DFT results

Cs2BaCd2Se4 (#12) was studied in DFT-PBEsol, where its G_H equals 11.92 GPa, its Young's modulus (Voigt–Reuss–Hill average) equals 29.91 GPa, its Hill-averaged Poisson ratio equals 0.254, its longitudinal wave velocity of the polycrystalline aggregate equals 2.666 km/s and its isotropic aggregate V_S equals 1.530 km/s. TiB (I41/amd) was studied in optPBE-vdW, where its cell volume per atom equals 10.7 Å³ per atom. Experiment gives TiB (Pnma) a volume of 10.67 Å³/atom (diffraction). ordered Hf0.5Ti0.5As0.5Sb0.5 (#186) was studied in DFT-PBEsol (remark: without LO-TO splitting), where its top zone-centre optical mode equals 264 cm⁻¹. Within SCAN, ReFe2Al (#216) (remark: doubtful) is found to have a ΔH_f of -0.09 eV/atom. Ti2RuGe2 (#127) was studied in LDA (VWN), where its near-Fermi-level density of states (DOS, window half-width ≈ 0.2 eV) equals 0.625 states/eV per atom. K2Li2HfS4 (#12) was studied in AM05, where its calculated VBM–CBM gap equals 1.47 eV. Within GFN1-xTB (tight binding), ordered Sn0.2Si0.8C (#160) is found to have a m_e* of 0.62 m_0. CuHg2GaS4 (#121) was studied in DFT-PBEsol, where its bulk elastic modulus equals 72 GPa. Within PET-MAD-S 1.6 (machine-learned potential), Hg4Zn2Se5Te (P3m1) is found to have a ΔH_f of -0.40 eV/atom. HNiOCl (#8) (all spins aligned parallel) was studied in DFT-r2SCAN, where its magnetic moment per atom equals 0.50 μB per atom. CuBGe4N4 (#215) was studied in DFT-PBEsol, where its orientationally averaged effective hole mass (harmonic average) equals 0.911 m_0. Pt5CuP (#123) was studied in PET-OMat-S (machine-learned potential), where its second-order elastic constant C44 equals 57.73 GPa, its Hill-averaged Poisson ratio equals 0.365, its longitudinal wave velocity of the polycrystalline aggregate equals 4.211 km/s, its isotropic aggregate V_S equals 1.940 km/s and its θ_D from the mean sound velocity equals 263.1 K. Within DFT-PBEsol, NpSbSe (P4/nmm) is found to have a lowest zone-center optical phonon frequency (negative if imaginary) of 61.23 cm⁻¹. Within SevenNet-l3i5 (machine-learned potential), Li3AcBi2 (#164) (remark: without LO-TO splitting) is found to have a top zone-centre optical mode of 336 cm⁻¹. Ca2MnZnO2SeS (#156) was studied in DFT-r2SCAN, where its magnetic moment per atom equals 0.62 μB per atom. MnFe5Cd4 (#123) was studied in DFT (LDA), where its bulk elastic modulus equals 162 GPa.